Task: estimate the BLYP result for Ru<sub>2</sub>FeBi (Fm-3m).
Answer: net magnetic moment μ 1.1 μB/atom

Task: estimate the PBE result for Nb3C2 (Pnma).
Answer: atomic volume 12 Å³/atom

Task: estimate the PET-OMat-S (machine-learned potential) result for Hf2TaNbC4 (C2/m) (-1% biaxial strain in the (001) plane).
Answer: atomic volume 12 Å³/atom

Q: What does LDA give for Ge3Si (Pmn21) (+1.5% uniaxial strain along [001])?
A: The atomic volume is 21 Å³/atom.

Q: What does r2SCAN give for Sc<sub>2</sub>TaVO<sub>8</sub> (I-4)?
A: The electron effective mass m* is 3.42 m_e.

Q: What does SevenNet-0 (machine-learned potential) give for a sheet of GeS (+1.5% uniaxial strain along a shortest lattice vector, other dimensions held)?
A: The lowest zone-center optical phonon frequency (negative if imaginary) is 59.09 1/cm.

Q: What does PBEsol give for BaSrHfSnO<sub>6</sub> (P4<sub>2</sub>/mmc) (remark: doubtful)?
A: The m<sub>h</sub>* (harmonic average over directions) is 1.155 m_e.

Task: estimate the GLLB-SC result for ZrSnS<sub>3</sub>Se (P3m1) (ε_[1-100] = +1.5%, uniaxial).
Answer: m<sub>h</sub>* (harmonic average over directions) 0.388 m_e

Task: estimate the PBE result for cubic zirconium(IV) oxide (Fm-3m).
Answer: atomic volume 11 Å³/atom
Experimentally, it has a volume of 11.34 Å³/atom (diffraction).

Q: What does HSE06 give for Ag3AuS2 (Ibam) (remark: doubtful: the step to a band edge, which was taken from another method's bands, may not hold here)?
A: The calculated lowest direct band-gap energy E<sub>dir</sub> is 0.933 eV.

Task: estimate the PBE+D3(BJ) result for In<sub>2</sub>TeSe (Cm) (uniaxial [100] strain of -2.4%, laterally clamped).
Answer: electron effective mass m* 0.07 m_e

Task: estimate the LAK result for Si<sub>3</sub>C<sub>2</sub>Ge (Imm2) (ε_[100] = -0.8%, uniaxial).
Answer: density of states N(E) averaged over approximately E<sub>F</sub> ± 0.2 eV 0.119 states/eV per atom

Q: What does PBEsol give for Pb<sub>2</sub>SbNbO<sub>6</sub> (Amm2)?
A: The density is 7.769 g/cm3, the mean nearest-neighbour distance is 2.065 Å, the a-axis lattice constant is 8.073 Å, the unit-cell parameter b is 6.181 Å, the c-axis lattice parameter is 6.212 Å and the average distance from the Nb site to its 4 nearest neighbors is 1.887 Å.

Task: estimate the rVV10 result for SnMo<sub>3</sub>Te<sub>8</sub> (Pm).
Answer: density of states N(E) averaged over approximately E<sub>F</sub> ± 0.4 eV 0.530 states/eV per atom

Q: What does PBE give for Al<sub>2</sub>PAs (P3m1)?
A: The m<sub>h</sub>* (harmonic average over directions) is 0.378 m_e.

Q: What does PBE+D3(BJ) give for Ga<sub>4</sub>Se<sub>3</sub>S (P3m1)?
A: The K<sub>0</sub> is 32 GPa.

Q: What does PBEsol give for Si<sub>2</sub>CO<sub>6</sub> (C222) (remark: doubtful)?
A: The m<sub>h</sub>* (harmonic average over directions) is 2.431 m_e.

Q: What does PBEsol give for full-Heusler MnNi<sub>2</sub>Ge (remark: without LO-TO splitting)?
A: The top zone-centre optical mode is 248 1/cm.

Task: estimate the WC result for lanthanum orthochromite (Pm-3m) (remark: not the ground state).
Answer: net magnetic moment μ 0.6 μB/atom

Q: What does PBE+D3(BJ) give for palladous bromide (C2/c) (applied [001]–[010] shear of +2.4%)?
A: The calculated band gap is 0.5 eV.

Task: estimate the PBEsol result for MnFeNi<sub>2</sub>P<sub>2</sub> (Pmn2<sub>1</sub>).
Answer: a-axis lattice constant 3.467 Å, unit-cell parameter b 5.536 Å, c-axis lattice parameter 6.657 Å, density 7.540 g/cm3, mean nearest-neighbour distance 2.192 Å and shortest Mn–X distance (X in the first shell) 2.259 Å

Task: estimate the PBE+D3(BJ) result for Hf<sub>2</sub>SSe<sub>3</sub> (P-3m1) (under biaxial strain of +1% in the (0001) plane).
Answer: ΔE vs. the undeformed cell 2.037 meV per atom and average in-plane stress (tensile positive) 1.429 GPa

Q: What does PBEsol give for Sb<sub>4</sub>TeSe (P-3m1) (ε_[0001] = +1.5%, uniaxial)?
A: The atomic volume is 29 Å³/atom.

Task: estimate the PBEsol result for Al6PN5 (P31m) (remark: doubtful).
Answer: m<sub>h</sub>* (harmonic average over directions) 0.787 m_e

Q: What does LDA give for hexagonal diamond elemental silicon (P6<sub>3</sub>/mmc) (under biaxial strain of +2.4% in the (0001) plane)?
A: The atomic volume is 20 Å³/atom.
In experiments on unstrained Si (Fd-3m), the volume is 20.02 Å³/atom (diffraction).

Q: What does PBEsol give for Hf<sub>2</sub>GeSn (R3m)?
A: The K<sub>0</sub> is 98 GPa.

Q: What does PBEsol give for wolframite-type zinc tungsten oxide (uniaxial [100] strain of +1.5%, laterally clamped)?
A: The mean nearest-neighbour distance is 1.885 Å, the shortest Zn–X distance (X in the first shell) is 2.049 Å and the longest Zn–neighbour distance in the first coordination sphere is 2.212 Å.

Q: What does PW91 give for L12 Pt<sub>3</sub>Fe?
A: The atomic volume is 15 Å³/atom.
In experiments on it, the volume is 14.42 Å³/atom (diffraction).

Task: estimate the SevenNet-l3i5 (machine-learned potential) result for Pb2TiSnO6 (P4/mmm).
Answer: heat of formation -1.8 eV per atom

Q: What does r2SCAN give for InAlO3 (R-3c)?
A: The density is 6.357 g/cm3, the mean nearest-neighbour distance is 1.940 Å, the a-axis lattice constant is 5.172 Å, the c-axis lattice parameter is 12.84 Å and the average distance from the In site to its 3 nearest neighbors is 2.066 Å.

Task: estimate the PBEsol result for Cu<sub>4</sub>ScGa<sub>3</sub>O<sub>8</sub> (P-3m1).
Answer: electron effective mass m* 0.50 m_e

Task: estimate the LDA result for Cd<sub>2</sub>Zn<sub>3</sub>S<sub>3</sub>Se<sub>2</sub> (R3m).
Answer: atomic volume 22 Å³/atom